{"formula": "Cr₃Ir", "sg": "Immm, No. 71", "xc": "RPA@PBEsol", "remark": "doubtful: it includes the strain energy of another functional's geometry", "formation energy from the elements [eV/atom]": 0.0}
{"formula": "ZrTi₂MoZn₂", "sg": "Cmmm, No. 65", "case": "+1.5% uniaxial strain along [001]", "xc": "r2SCAN meta-GGA", "lattice parameter a [Å]": 4.478, "b-axis lattice constant [Å]": 13.29, "c lattice constant [Å]": 3.347, "crystal density [g cm⁻³]": 6.894, "mean NN distance [Å]": 2.742, "shortest bond length from Zr to its first coordination sphere [Å]": 2.795}
{"formula": "V₅Ru₄Pt", "sg": "P4/mmm, No. 123", "xc": "DFT (PBEsol)", "formation energy from the elements [eV/atom]": -0.2}
{"formula": "Zr4Au4AlGa3", "sg": "P-43m", "xc": "HSE06 hybrid DFT", "lattice parameter a [Å]": 6.262, "crystal density [g cm⁻³]": 9.392, "mean NN distance [Å]": 2.706, "shortest bond length from Zr to its first coordination sphere [Å]": 2.706, "maximum first-shell Zr–neighbour separation r_max [Å]": 2.730}
{"formula": "TiSiGe", "sg": "Fdd2, No. 43", "case": "+2% uniaxial strain along [100]", "xc": "r2SCAN meta-GGA", "mean density of states in a window of roughly ±0.2 eV centred on EF [states/eV per atom]": 0.332, "uniaxial normal stress (compression negative) [GPa]": 4.676}
{"formula": "TaCo4Ge6", "sg": "I-42m", "xc": "DFT (PBEsol)", "remark": "doubtful: the average over energy may be far from the value at the Fermi level itself, and can even change the other way", "mean density of states in a window of roughly ±0.4 eV centred on EF [states/eV per atom]": 0.561}
{"formula": "SrLaGa₈", "sg": "C2/m, No. 12", "case": "+0.5% biaxial strain in the (001) plane", "xc": "r2SCAN meta-GGA", "maximum first-shell Ga–neighbour separation r_max [Å]": 2.625}
{"formula": "Rb₂CsNbO₄", "sg": "I4̄2m, No. 121", "case": "+1.5% shear strain between [001] and [100]", "xc": "DFT (PBEsol)", "total energy per atom referenced to zero strain [meV/atom]": 0.215, "shearing stress [GPa]": 0.185}
{"formula": "CdHg₃Mg₄S₂Se₆", "sg": "Cm, No. 8", "case": "+2% uniaxial strain along [010]", "xc": "PBEsol+D3(BJ)", "electron band mass [mₑ]": 0.08}
{"formula": "VSn₂Pt₂S₁₀", "sg": "P3̄m1, No. 164", "xc": "r²SCAN+rVV10", "remark": "doubtful: it includes the strain energy of another functional's geometry", "formation energy from the elements [eV/atom]": -0.6}
{"formula": "CoNiSi₄", "sg": "Pmmn, No. 59", "case": "+3% biaxial strain in the (100) plane", "xc": "MACE-MPA-0 (machine-learned potential)", "total energy per atom referenced to zero strain [meV/atom]": 19.46, "mean in-plane normal stress in the tension-positive convention [GPa]": 7.284}
{"formula": "Pt4Te", "sg": "P-421c", "xc": "MS-PBEl", "volume per atom [A^3/atom]": 17}
{"formula": "Re₃Ir", "sg": "Pm3̄m, No. 221", "case": "on the lattice of Mn3Ir", "xc": "DFT-LDA", "compression modulus [GPa]": 1096}
{"formula": "Si₂GeC₃", "sg": "Cm, No. 8", "case": "+1.6% biaxial strain in the (100) plane, other dimensions held", "xc": "GFN1-xTB (tight binding)", "electron band mass [mₑ]": 0.76}
{"formula": "Zn2SbTi3O8", "sg": "R-3m", "xc": "r2SCAN meta-GGA", "single-crystal elastic constant C33 [GPa]": 323.4, "single-crystal elastic constant C44 [GPa]": 62.36, "Poisson's ratio (Voigt–Reuss–Hill average)": 0.321, "vL (polycrystal) [km/s]": 6.692, "transverse sound velocity vt of the polycrystalline aggregate [km/s]": 3.433, "Debye temperature ΘD from the average sound velocity [K]": 507.2}
{"formula": "Sr₄MgSe₅", "sg": "I4/mmm, No. 139", "xc": "MACE-MPA-0 (machine-learned potential)", "remark": "without LO-TO splitting", "highest Γ-point phonon frequency [cm^-1]": 229}
{"formula": "Ti₄V₅", "sg": "I4/mmm, No. 139", "xc": "r²SCAN+D3(BJ)", "remark": "doubtful: the cells may be in different spin or electronic states, so their differences needn't come from the stated change", "mean density of states in a window of roughly ±0.2 eV centred on EF [states/eV per atom]": 1.837}
{"formula": "Ca3Al3Sn2VO14", "sg": "P321", "xc": "DD-r²SCANH", "theoretical direct gap Eg,dir [eV]": 4.125, "median of the optical transition energies [eV]": 10.67}
{"formula": "BaLaNO", "sg": "Pca2₁, No. 29", "xc": "r2SCAN meta-GGA", "hole effective mass (harmonic mean over directions) [mₑ]": 1.730}
{"formula": "Au₃AlSbP", "sg": "P2₁/m, No. 11", "xc": "DFT (PBEsol)", "mean distance between the phosphorus site and the 12 closest atoms [Å]": 3.154}
{"formula": "TaOBr₃", "sg": "Aem2, No. 39", "xc": "HSE06+D3", "theoretical Eg [eV]": 3.4}
{"formula": "BeO", "sg": "P4₂/mnm, No. 136", "case": "+1% biaxial strain in the (001) plane", "xc": "r2SCAN meta-GGA", "volume per atom [A^3/atom]": 7, "experiment": "unstrained BeO (P42/mnm): volume = 6.97 Å³/atom (diffraction)"}
{"formula": "HfPdAs", "sg": "P6̄2m, No. 189", "xc": "r2SCAN meta-GGA", "formation energy from the elements [eV/atom]": -0.8}
{"formula": "Rb₂SrSn₂Te₄", "sg": "C2/m, No. 12", "xc": "MACE-MPA-0 (machine-learned potential)", "remark": "without LO-TO splitting", "highest Γ-point phonon frequency [cm^-1]": 153}